Computed values

According to PBE, Ba2CaHf3O9 (space group Amm2) has a volume of 14.5 Å³/atom.
At the PBEsol level, orthorhombic Ru2NbVO8 (space group Immm, no. 71) shows a volume of 10.5 Å³/atom.
According to PBE, triclinic HfZrTi6O16 (space group P1, no. 1) (remark: doubtful: the cells may differ in a second way, such as a distortion that only some of them made, so their differences needn't come from the stated change) has a volume of 12.4 Å³/atom.
According to PBE, tetragonal Mn2PtNi9 (space group P4/mmm, no. 123) has a volume of 11.7 Å³/atom.
At the PBEsol level, corundum-type In2O3 (space group R-3c) shows a volume of 12.7 Å³/atom. In the lab, it shows a volume of 12.61 Å³/atom (diffraction).
According to PBE, Hf4N3 (space group I4/mmm) has a volume of 13.4 Å³/atom.
According to SevenNet-l3i5 (machine-learned potential), rhombohedral HfTaO4 (space group R-3m, no. 166) has a volume of 10.7 Å³/atom.
At the PET-OMat-S (machine-learned potential) level, orthorhombic In2Ga2PAs3 (space group Pmm2, no. 25) shows a volume of 25.8 Å³/atom.
According to SevenNet-l3i5 (machine-learned potential), diamond cubic silicon (space group Fd-3m, no. 227) has a volume of 20.4 Å³/atom. Experimentally, it has a volume of 20.02 Å³/atom (diffraction).
According to SevenNet-0 (machine-learned potential), trigonal Cd2SeTe (space group P3m1, no. 156) has a volume of 33.1 Å³/atom.
According to LDA, rock-salt TiN (space group Fm-3m) has a volume of 9.1 Å³/atom. When it is measured, the volume is 9.51 Å³/atom (diffraction).
According to rigid-ion Morse (force field), ilmenite-type ZnSiO3 (space group R-3) has a volume of 9.1 Å³/atom. Experiment gives ZnSiO3 (C2/c) a volume of 11.05 Å³/atom (diffraction).
According to PBEsol, tetragonal CeZnSbO (space group P4/nmm, no. 129) has a volume of 19.6 Å³/atom.
At the SevenNet-l3i5 (machine-learned potential) level, monoclinic Ga2ScAlO6 (space group Cm, no. 8) shows a volume of 11.1 Å³/atom.
At the PET-MAD-S 1.6 (machine-learned potential) level, YRe2 (space group P63/mmc) shows a volume of 18.8 Å³/atom.
At the PBE+D3(BJ) level, monoclinic BiInSe3 (space group C2/m, no. 12) shows a volume of 26.6 Å³/atom.